With PBE, we obtain for orthorhombic manganese mercury sulfide Mn2HgS3 (Imm2) (without spin polarization) a density ρ of 5.872 g/cc and a ⟨dNN⟩ of 2.243 Å.
With PBEsol, we obtain for tetragonal intermetallic NiCo2PtAl2 (P-4m2) a density ρ of 7.787 g/cc, a ⟨dNN⟩ of 2.413 Å, an a of 4.181 Å, a unit cell dimension c of 10.38 Å and an average distance from the Pt site to its 10 nearest neighbors of 2.497 Å.
Calculations on trigonal HgPb2S2Te (P3m1) with PBEsol yield a density ρ of 7.446 g/cc, a ⟨dNN⟩ of 2.733 Å, an a of 4.851 Å, a unit cell dimension c of 8.828 Å and an average distance from the Pb site to its 4 nearest neighbors of 2.823 Å.
With PBEsol, we obtain for rhombohedral Zn4HgS3Se2 (R3m) a density ρ of 5.487 g/cc, a ⟨dNN⟩ of 2.364 Å, an a of 3.933 Å, a unit cell dimension c of 48.55 Å and an average distance from the Hg site to its 4 nearest neighbors of 2.534 Å.
Calculations on β-germanium(IV) nitride (P63/m) (starting from the P63 structure) with PBE yield a density ρ of 5.118 g/cc, a ⟨dNN⟩ of 1.852 Å, an a of 8.122 Å, a unit cell dimension c of 3.111 Å and a minimum distance from Ge to any other atom of 1.850 Å. In experiments on it, a = 8.038, c = 3.074 Å (β). In experiments on Ge3N4 (hexagonal), the density is 5.25 g/cm³ (powder, 298 K).
With PBE, we obtain for Li2SbNbS6 (R3) a density ρ of 3.469 g/cc, a ⟨dNN⟩ of 2.418 Å, an a of 6.382 Å, a unit cell dimension c of 17.14 Å and an average distance from the Sb site to its 6 nearest neighbors of 2.608 Å.
With PBE+D3(BJ), we obtain for trigonal hafnium vanadium niobium sulfide HfVNbS6 (P3m1) a density ρ of 5.074 g/cc, a ⟨dNN⟩ of 2.454 Å, an a of 3.393 Å, a unit cell dimension c of 16.89 Å and an average distance from the V site to its 6 nearest neighbors of 2.387 Å.
With PBEsol, we obtain for cubic perovskite SrNbO3 (Pm-3m) (-2.25% biaxial strain in the (110) plane) a density ρ of 5.992 g/cc, a ⟨dNN⟩ of 2.145 Å, a shortest center-to-vertex distance in the O coordination polyhedron of 1.964 Å, a maximum first-shell O–neighbour separation r_max of 2.008 Å and a strain perpendicular to the (110) plane of 2.100 %.
With PBEsol, we obtain for trigonal intermetallic PdPtNi (P3m1) a density ρ of 14.73 g/cc, a ⟨dNN⟩ of 2.574 Å, an a of 2.699 Å, a unit cell dimension c of 6.437 Å and an average distance from the Pd site to its 12 nearest neighbors of 2.694 Å.
Calculations on B20 osmium monosilicide with PBE yield a density ρ of 13.17 g/cc, a ⟨dNN⟩ of 2.387 Å, an a of 4.793 Å and an average distance from the Os site to its 13 nearest neighbors of 2.744 Å. In experiments on OsSi (P213), the density is 13.704 g/cm³ (X-ray) and a = 4.729 Å (cubic FeSi type, 300 K).
With PBEsol, we obtain for B2 ruthenium monosilicide (under biaxial strain of +1.5% in the (110) plane) a density ρ of 8.556 g/cc, a ⟨dNN⟩ of 2.511 Å, a shortest center-to-vertex distance in the Ru coordination polyhedron of 2.511 Å, a maximum first-shell Ru–neighbour separation r_max of 2.558 Å and a strain perpendicular to the (110) plane of -1.328 %. When unstrained RuSi (β, B2, Pm-3m) is measured, the density is 8.5 g/cm³.
With PBEsol, we obtain for SbAl2P3 (P3m1) a density ρ of 3.193 g/cc, a ⟨dNN⟩ of 2.404 Å, an a of 3.871 Å, a unit cell dimension c of 10.77 Å and an average distance from the Sb site to its 4 nearest neighbors of 2.748 Å.
With PBEsol, we obtain for K2BaMgP2O8 (P-3m1) a density ρ of 3.900 g/cc, a ⟨dNN⟩ of 1.828 Å, an a of 5.419 Å, a unit cell dimension c of 7.195 Å and an average K-site bond length (first coordination sphere) of 2.578 Å.
With PBE, we obtain for L12 LaSn3 (Pm-3m) a density ρ of 7.341 g/cc, a ⟨dNN⟩ of 3.408 Å, an a of 4.820 Å and an average distance from the Sn site to its 12 nearest neighbors of 3.408 Å. Experiment gives it a = 4.77 Å (L1_2).
Calculations on rhombohedral Hf2GeSn (R3m) with PBEsol yield a density ρ of 7.717 g/cc, a ⟨dNN⟩ of 2.640 Å, an a of 4.213 Å, a unit cell dimension c of 23.03 Å and an average distance from the Hf site to its 4 nearest neighbors of 2.697 Å.
With PBE, we obtain for osbornite (titanium mononitride) a density ρ of 5.364 g/cc, a ⟨dNN⟩ of 2.124 Å, an a of 4.247 Å and an average distance from the Ti site to its 6 nearest neighbors of 2.124 Å. Measurements on it find a density of 5.43 g/cm³ (face-centred cubic) and a = 4.242 Å (fcc rocksalt, ceramic, X-ray diffraction).